DFT results

PBEsol predicts that HgSnSe in #67 has a density of electronic states g(E) within roughly 0.4 eV on either side of the Fermi level of 0.177 states/eV per atom.

PET-OMat-S (machine-learned potential) predicts that TiS2 in #122 has an E_form of -1.06 eV atom⁻¹. In experiments on TiS2 (P-3m1), the formation enthalpy is -407 kJ/mol (powder, thermochemical tables of Kubaschewski et al.).